Computed values

Formula  Space group  Case  observed  Method  Result
monoclinic SbTeI (antimony telluroiodide)  C2/m  -  volume 34.63 Å³/atom (diffraction)  r2SCANh  volume 38 Å³/atom
CsCl-type cesium auride  Pm3̄m  using the r²SCAN-relaxed structure  optical gap 2.6 eV (CsCl type, 298 K)  HSE06 with spin-orbit coupling  calculated energy gap 1.1 eV
mullite-type Ga₄Bi₂O₉  -  -  volume 12.65 Å³/atom (293 K, diffraction)  revTPSS  volume 13 Å³/atom
monoclinic MnSiO₃ (manganese metasilicate)  P2₁/c  -  volume 11.39 Å³/atom (diffraction)  PBE0  volume 12 Å³/atom
α-lithium zinc phosphate  -  -  -  r2SCAN+rVV10  formation energy per atom -2.4 eV per atom
cubic nickel diselenide  -  -  formation enthalpy -109 kJ/mol (give or take 0.044, at 298 K)  r2SCAN+rVV10  formation energy per atom -0.3 eV per atom
zircon-type yttrium orthovanadate  -  using the r²SCAN-relaxed structure  optical gap 4.0 eV (approximate absorption edge)  DD-r2SCANH with spin-orbit coupling  calculated smallest direct band-gap energy Eg,dir 5.56 eV
B2 TiCo  Pm-3m  -  -  PBE0  volume 14 Å³/atom
cubic niobium-tin  -  -  -  LAK  net magnetic moment μ 0.1 μB per atom
tetragonal triuranium silicide  -  -  formation enthalpy -105 kJ/mol (at 298 K, by calorimetry)  r2SCAN+D4  formation energy per atom -0.3 eV per atom
C15 Al₂Ca  Fd3̄m  -  Young's modulus 85.5 GPa (nanoindentation), C11 97 GPa  LDA  effective isotropic shear modulus μ 45.7 GPa; Young's modulus of a randomly oriented polycrystal 111 GPa; aggregate Poisson's ratio 0.209; C11 125 GPa; C12 32.7 GPa; C13 32.7 GPa
grossite calcium dialuminate  -  -  formation enthalpy -950.7 kcal/mol (298 K)  optB86b-vdW  formation energy per atom -3.2 eV per atom
rutile titanium dioxide  P4₂/mnm  -  a = 4.594, c = 2.962 Å (rutile)  r2SCAN  lattice parameter along the a axis 4.602 angstrom; c lattice constant 2.959 angstrom
alpha-alumina  -  using the r²SCAN-relaxed structure  band gap 8.8 eV (α, direct)  G0W0@r2SCAN  calculated smallest direct band-gap energy Eg,dir 9.72 eV
orthorhombic CsGeB₃O₇  Pna2₁  -  a = 9.542, b = 9.823, c = 7.009 Å (293 K, diffraction, on the paper's own axes)  BEEF-vdW  lattice parameter along the a axis 9.729 angstrom; unit-cell parameter b 10.187 angstrom; c lattice constant 7.103 angstrom
InTe  Fm-3m  -  -  HSE06  zone-centre transverse optical phonon frequency 79.3 cm⁻¹
ferroelectric sodium nitrite  -  -  -  revPBE+D3  C33 62.7 GPa; C44 13.4 GPa; C66 8.6 GPa
schafarzikite (FeSb₂O₄)  -  -  -  PBE  highest phonon frequency as q → 0 including the nonanalytic term 677 cm⁻¹
Mn5Si3-type Y₅Si₃  -  -  a = 8.403, c = 6.303 Å  LDA  lattice parameter along the a axis 8.307 angstrom; c lattice constant 6.226 angstrom
chalcopyrite silver gallium sulfide  -  -  band gap 2.73 eV (direct)  HSE06+D3  calculated smallest direct band-gap energy Eg,dir 2.36 eV
cubic USi₃ (uranium trisilicide)  Pm3̄m  -  formation enthalpy -130.5 kJ/mol (cubic, 298 K)  PBEsol  formation energy per atom -0.4 eV per atom
perovskite KCoF3  Pm-3m  -  ordered moment 3.33 μB (powder, for Co, neutron diffraction)  r2SCAN0  Co spin moment 2.66 μB
orthorhombic CoNb₂O₆ (cobalt niobate)  Pbcn  -  volume 11.32 Å³/atom (diffraction)  PBEsol  volume 11 Å³/atom
triclinic AgPdI₃O₉  P1̄  -  -  HSE06+D3  calculated energy gap 3.4 eV